Calculated properties

Al2GaB3N6 (Cm, No. 8) / HSE06@PBE / computed electronic band gap 4.40 eV
HfTiCSi (Pmc21, No. 26) / LDA / computed electronic band gap 0.00 eV
Bi3SbTe6 (Pm, No. 6), 2D sheet, 2-layer stack / HSE06@PBE / computed electronic band gap 0.77 eV
fcc Ir(001) surface, 11.6 Å slab / AM05 / computed electronic band gap 0.00 eV [measured: bulk Ir (fcc, Fm-3m): band gap = 0 eV (a metal, no gap)]
1T-HfS2 / HSE06 / computed electronic band gap 1.61 eV [measured: band gap = 1.99 eV (1T, CdI2-type, 300 K, optical absorption)]
zinc-blende AlP / GW (G0W0@PBE) / computed electronic band gap 2.24 eV [measured: band gap = 2.4 eV (cubic, 298 K)]
hexagonal ZnS / HSE06@PBE / computed electronic band gap 3.48 eV [measured: band gap = 3.91 eV (2H, 2 K, gap at Gamma)]
orthorhombic BaCl2(010) surface (Pnma, No. 62), 7.0 Å slab / PBEsol+D3 / computed electronic band gap 5.01 eV
gudmundite (FeSbS), (010) face, 8.8 Å slab / GGA-PBE (remark: doubtful) / computed electronic band gap 0.00 eV
NbWS2Se2 (Pm, No. 6) / rVV10 / computed electronic band gap 0.00 eV
alpha-quartz SiO2 (P3221), (0001) surface, 5.5 Å film / HSE06@PBE / computed electronic band gap 5.31 eV [measured: bulk SiO2 (quartz, P3121): band gap = 9.0 eV (approximate)]
HgCdS2(10-10) surface (P63mc, No. 186), 3.6 Å slab / HSE06@PBE / computed electronic band gap 2.16 eV
orthorhombic ZnGeN2(010) surface, 9.6 Å slab / GGA-PBEsol / computed electronic band gap 1.64 eV [measured: bulk ZnGeN2 (orthorhombic, Pna21): band gap = 3.3 eV (direct)]
epsilon-GaTe (P-6m2, No. 187) / r²SCAN+D4 / computed electronic band gap 0.45 eV [measured: GaTe (layered, C2/m): band gap = 1.66 eV (300 K)]
zinc-blende ZnTe / r²SCAN0 / computed electronic band gap 3.38 eV [measured: band gap = 2.28 eV (cubic, 300 K, direct)]
Hg2SSe(110) surface (Pmc21, No. 26), 11.0 Å slab / GGA-PBEsol / computed electronic band gap 0.40 eV